Calculated properties

Q: What does GFN1-xTB (tight binding) give for Mo₃S₄Se₄Ta in P3m1 (remark: doubtful: it relaxed to a cell whose proportions differ from the given one's by over 8%)?
A: The electronic density of states near the Fermi level (within about 0.4 eV) is 0.270 states/eV per atom.

Task: estimate the DFT-PBE result for a two-dimensional structure of 1T-S₂Ta in P3̄m1 (2 layers thick).
Answer: WF 5.11 eV
When S2Ta (P-3m1) is measured, the work function is 5.2 eV.